{"formula": "triclinic In₂Al₄PSb₅", "sg": "P1, triclinic", "xc": "HISS", "computed largest energy gap near the Fermi level [eV]": 1.349, "computed energy of the lowest unoccupied state relative to the highest occupied state [eV]": 1.349}
{"formula": "monoclinic ordered Sc₀.₂Al₀.₈N", "sg": "Cm, monoclinic", "xc": "HSE06", "computed largest energy gap near the Fermi level [eV]": 4.127, "computed energy of the lowest unoccupied state relative to the highest occupied state [eV]": 4.127, "expt.": "Sc0.2Al0.8N (wurtzite, P63mc): band gap = 5.4 eV (film, optical absorption)"}